Simulation summary

With r²SCAN+D3(BJ), we obtain for CuAu-ordered GaAlN2 (P-4m2) an atomic volume of 10.8 Å³/atom.
Calculations on Bi2PbS4 (R-3m) with rVV10 yield an atomic volume of 27.0 Å³/atom. In the lab, Bi2PbS4 (Pnma) shows a volume of 24.86 Å³/atom (diffraction).
Calculations on Al2As5BGa2 (R3m) with PET-OMat-S (machine-learned potential) yield an atomic volume of 21.7 Å³/atom.
With GGA-PBEsol, we obtain for Pd (Fm-3m) (+0.8% biaxial strain in the (110) plane) an atomic volume of 14.7 Å³/atom. Measurements on unstrained Pd (Fm-3m) find a volume of 14.75 Å³/atom (diffraction).
Calculations on HgCu2SiS2Se2 (Fmm2) with HSE yield an atomic volume of 21.1 Å³/atom.
Calculations on C3GeHf2 (P3m1) with GGA-PBEsol yield an atomic volume of 14.4 Å³/atom.
With GFN1-xTB (tight binding), we obtain for 27R-CSi an atomic volume of 11.3 Å³/atom. Measurements on it find a volume of 10.34 Å³/atom (27-layer polytype, diffraction).
Calculations on Mg3S2Se (R3m) with SOGGA11-X yield an atomic volume of 24.0 Å³/atom.
With GGA-PBEsol, we obtain for AlPtZn2 (P4/mmm) an atomic volume of 14.1 Å³/atom.
With HSE06+D3(BJ), we obtain for O2W (C2/c) an atomic volume of 10.8 Å³/atom. Measurements on O2W (P21/c) find a volume of 11.09 Å³/atom (diffraction).
Calculations on B4Cr (Immm) (ε_biax = -1.6% in the (001) plane) with r²SCAN yield an atomic volume of 7.1 Å³/atom. In the lab, unstrained B4Cr (Immm) shows a volume of 7.45 Å³/atom (diffraction).
Calculations on AlMgO4Sc (Imma) with r²SCAN yield an atomic volume of 10.7 Å³/atom.
With optB88-vdW, we obtain for Al3CoGa2Sc3 (P-62m) an atomic volume of 17.1 Å³/atom.
Calculations on AgNi4Zr (F-43m) (ε_biax = +1.2% in the (001) plane) with GGA-PBEsol yield an atomic volume of 12.9 Å³/atom.
Calculations on Ba2PdAuP2 (P-6m2) (at 2 GPa) with GGA-PBEsol yield an atomic volume of 23.5 Å³/atom.
Calculations on Ga7NP3As3 (R3m) with r²SCAN yield an atomic volume of 20.0 Å³/atom.